DFT results

1. MgBeH$_4$ (Cmcm, orthorhombic): DFT-r2SCAN net magnetic moment 0.0 μB/atom
2. InSBr (indium sulfide bromide) (P3m1, trigonal): r2SCAN+rVV10 net magnetic moment 0.0 μB/atom
3. CaYMn$_2$O$_6$ (Pmn2$_1$, orthorhombic): DFT-r2SCAN net magnetic moment 0.7 μB/atom
4. PbFe$_2$O$_4$ (P6$_3$22, hexagonal): r2SCAN+U net magnetic moment 0.0 μB/atom
5. Li2Ni3PdGe2 (R3m): DFT-r2SCAN net magnetic moment 0.0 μB/atom
6. Sr$_2$CoFeO$_6$ (P4$_2$/mnm, tetragonal): r2SCAN+U net magnetic moment 0.7 μB/atom; vs measured: SrFe0.5Co0.5O3 (alloy, Pm-3m): saturation moment per atom 0.604 μB
7. ZnBeSi$_2$O$_6$ (C222, orthorhombic): DFT-r2SCAN net magnetic moment 0.0 μB/atom
8. AgSbBr$_4$ (I$\bar{4}$m2, tetragonal): r2SCAN+rVV10 net magnetic moment 0.0 μB/atom